Calculated properties

Ca2TeCl2 [P-3m1], (11-20) surface, 9.0 Å film
functional: HSE03
E_vac − E_CBM: 1.93 eV

(1 1 0) Ag2CdGeSe2Te2 surface [Fmm2, orthorhombic], 9.2 Å thick
functional: HSE06
E_vac − E_CBM: 4.11 eV

(1 0 0) BaSr3Sb2O surface [I4mm, tetragonal], 5.0 Å thick
functional: r2SCAN
E_vac − E_CBM: 1.44 eV

(0 0 1) K2Ag2GeS4 surface [Fddd, orthorhombic], 10.4 Å thick
functional: LDA
E_vac − E_CBM: 3.25 eV

(1 0 0) ordered Mg0.4Cd0.4Hg0.2Te surface [Imm2, orthorhombic], 9.2 Å thick
functional: MS0
E_vac − E_CBM: 3.66 eV

(1 1 0) ordered Cd0.5Zn0.5S surface [Pmc21, orthorhombic], 3.4 Å thick
functional: N12
E_vac − E_CBM: 3.22 eV

(11-20) ordered Ca2NCl0.5I0.5 surface [R-3m, rhombohedral], 7.4 Å thick
functional: HSE06
E_vac − E_CBM: 1.71 eV

h-BN [P63/mmc], sheet, 5 layers
functional: HSE06
E_vac − E_CBM: 1.00 eV
experiment: BN (cubic, F-43m): electron affinity = -0.3 eV

VPO5, neutral V-on-P antisite in a sheet, 28-atom cell
functional: r2SCAN
E_vac − E_CBM: 6.11 eV

(0 1 0) SnGeSi surface [Imma, orthorhombic], 6.3 Å film with H-terminated surfaces
functional: HSE06
E_vac − E_CBM: 3.46 eV

ordered Hf0.5Ti0.5PtSe4 [C2, monoclinic], ultrathin sheet, layer number N = 1
functional: TASK
remark: doubtful: the result may have an error that comes from the set-up or the analysis
E_vac − E_CBM: 4.54 eV

(0 1 0) ordered In0.5Ga0.5S surface [P21/m, monoclinic], 5.5 Å thick
functional: r2SCAN
E_vac − E_CBM: 3.46 eV

(1 0 0) Cs2TiBr5I surface [I4mm, tetragonal], 11.5 Å thick
functional: HSE06
E_vac − E_CBM: 4.31 eV

yttrium tin telluride Y2SnTe4 [C2/m, monoclinic], (0 0 1) slab, 20.3 Å thick
functional: GAM
E_vac − E_CBM: 4.34 eV

lithium cadmium indium selenide LiCdInSe3 [Cm, monoclinic], (0 1 0) slab, 6.3 Å thick
functional: HSE06
E_vac − E_CBM: 3.79 eV

lanthanum iodide LaI3 [Cmcm, orthorhombic], ultrathin sheet, N = 3 layers
functional: optB86b-vdW
E_vac − E_CBM: 4.09 eV

BaSbSe2F [P21/c], sheet, 1 layer
functional: r2SCAN+rVV10
E_vac − E_CBM: 4.16 eV

ordered HfS0.5Se1.5 [P2/m, monoclinic], ultrathin sheet, layer number N = 1
functional: LDA
E_vac − E_CBM: 5.31 eV

(0 1 0) ordered Sc0.4In0.4Ga0.2N surface [Immm, orthorhombic], 9.1 Å thick
functional: r2SCAN+rVV10
E_vac − E_CBM: 3.18 eV

(1 0 0) Rh2O3(II)-type Ga2O3 surface, 7.4 Å thick
functional: r2SCAN
E_vac − E_CBM: 3.65 eV
experiment: Ga2O3 (C2/m): electron affinity = 4 eV (single crystal, (100) face, photoemission spectroscopy)

VTaO4 [P21/c], (010) surface, 7.0 Å film
functional: HSE06
E_vac − E_CBM: 4.37 eV

Ag2HfCl6, sheet
functional: HSE06
E_vac − E_CBM: 3.78 eV

tin titanium oxide SnTiO3 [P21/m, monoclinic], (0 1 0) slab, 3.7 Å thick
functional: r2SCAN
E_vac − E_CBM: 3.18 eV

Tl4InBr5 [I4/m], (100) surface, 5.2 Å film
functional: vdW-DF3-opt1
E_vac − E_CBM: 3.09 eV